Calculated properties

rVV10 gives Mo3 S6 Te2 V1 in Pm (+0.8% uniaxial strain along [100]) a mean atomic volume of 21 Å³/atom.
r2SCAN meta-GGA gives rock-salt strontium monoselenide a mean atomic volume of 31 Å³/atom. In the lab, SrSe (Fm-3m) shows a volume of 30.23 Å³/atom (diffraction).